Formula, Symmetry, System, Functional, Remark, Result, measured
GeSi3C4, P-4m2, +3% uniaxial strain along [001], TASK, -, theoretical band gap 1.82 eV, -
Mo2CuNi, Pmm2, -, OFR2, -, volume 13.1 Å³/atom, -
K3H3BrCl2I3, P1, -, MACE-MPA-0 (machine-learned potential), -, highest zone-centre vibration of the computed cell 2073 cm⁻¹; energy of mixing from KHClI and KHBrI in the Pm structure 0.392 meV/atom, -
RaZrO3, Pm-3m, -, OFR2, -, theoretical band gap 3.29 eV, -
Ag2CdI4, I-42m, +2.4% biaxial strain in the (100) plane, DFT (r2SCAN), -, "energy relative to the unstrained cell 1.805 meV/atom; mean in-plane stress, positive in tension 0.301 GPa", -
defect chalcopyrite CdAl2Se4, I-4, -, vdW-DF-cx, -, formation energy -0.83 eV/atom, -
YZrCu2, Amm2, -, PET-MAD-S 1.6 (machine-learned potential), without LO-TO splitting, highest zone-center phonon 192 cm-1, -
Gd3ScO, Pm-3m, at 1.5 GPa, HISS, not the ground state, theoretical band gap 0.00 eV, -
chalcopyrite CdGeP2, -, -, DFT (r2SCAN), -, elastic constant C44 52.92 GPa; highest zone-centre vibration of the computed cell 382.9 cm⁻¹; Poisson's ratio (Hill average) 0.276; longitudinal speed of sound in a polycrystal 5.268 km/s; transverse speed of sound in a polycrystal 2.932 km/s; elastic Debye temperature 344.4 K, Debye temperature 340 K
SrPdP, P-6m2, -, DFT-PBEsol, -, resistivity at 300 K 22.0 μΩ cm, -
TiAgIn, P63/mmc, -, DFT (r2SCAN), "doubtful: a missing or small moment may come from starting with too little spin, or none", Drude plasma energy (mean over directions) 3.965 eV; Drude plasma energy (in the basal plane) 2.532 eV; Drude plasma energy (along c) 5.860 eV, -
LaAgOSe, P4/nmm, +2% uniaxial strain along [001], r2SCAN+D3(BJ)-ATM, without LO-TO splitting, highest zone-center phonon 443 cm-1, -
Ta3Ti2CN4, P3m1, -, DFT (LDA), doubtful, formation energy -1.39 eV/atom, -
Co2Fe, C2/c, +2.4% uniaxial strain along [010], DFT-PBEsol, -, magnetic moment 1.87 μB/atom, -
alpha-Bi2SeO5, Aem2, "+1.6% biaxial strain in the (100) plane, other dimensions held", RS-DDH, -, theoretical band gap 4.51 eV, -
ZrRhNiCu, Pmmm, +3% uniaxial strain along [001], PBEsol+DMFT, -, largest lasting moment of a d shell in the paramagnet 0.028 μB; largest instantaneous moment of a d shell 1.179 μB; mass enhancement of the quasiparticles 1.060, -
GdCoSi, P4/nmm, -, SevenNet-0 (machine-learned potential), -, volume 17.8 Å³/atom, -
Co2N, Pnnm, +1.8% shear strain between [001] and [100], hybrid DFT (HSE06), without LO-TO splitting, highest zone-center phonon 647 cm-1, -
Cu3VS3Se, R3m, -0.75% uniaxial strain along [11-20], DFT-PBEsol, -, lowest optical phonon at the zone centre (negative if imaginary) 88.00 cm⁻¹; mean electronic relative permittivity 7.941; long-wavelength refractive index (mean over directions) 2.818, -
In2Ga3P2Sb3, R3m, -, DFT (LDA), -, formation energy -0.11 eV/atom, -
K2Li2SeTe, P4mm, -, DFT-PBEsol, without LO-TO splitting, highest zone-center phonon 351 cm-1, -
Ga7NP6, I-4m2, -, GW (G₀W₀@PBEsol), -, theoretical smallest direct gap 1.506 eV, -
ZrNbCSn, P-3m1, -, DFT (r2SCAN), -, resistivity from phonons at 300 K (in the basal plane) 17.89 μΩ cm; resistivity from phonons at 300 K (along c) 74.10 μΩ cm; electron-phonon coupling constant λ 0.481; electrons' mean free path at 300 K 7.219 nm, -
LiNa3I4, I-42m, -, DFT (r2SCAN), -, density 2.934 g/cm³; mean distance to the nearest neighbour 2.895 Å; lattice constant a 6.944 Å; lattice constant c 13.70 Å; mean distance from Na to its 4 nearest neighbours 3.066 Å, -
Ti2MoAu, Fm-3m, -, PBEsol+SOC, -, formation energy -0.32 eV/atom, -
Li2PbGeCl6, R3, -, HISS, -, theoretical smallest direct gap 5.311 eV; hole mass (harmonic mean over directions) 3.063 m_e; shear modulus (Hill average) 6.48 GPa; Young's modulus (Hill average) 16.72 GPa; elastic constant C11 28.17 GPa; elastic constant C12 13.90 GPa, -
YScO4, Cm, -, mBEEF, -, volume 11.9 Å³/atom, -
In3AlP3Sb, R3m, +1.12% shear strain between [0001] and [11-20], HISS, -, theoretical band gap 0.57 eV, -
Sc3HfSn2C2, P3m1, -, DFT (LDA), -, volume 17.0 Å³/atom, -
HfVInN, P-3m1, -, hybrid DFT (HSE06), -, theoretical band gap 0.00 eV, -
MnAg8, I4/mmm, -, DFT (r2SCAN), not the ground state, magnetic moment 0.51 μB/atom, -
Na4HCl2Br, P2/m, -, DFT (r2SCAN), -, volume 21.8 Å³/atom, -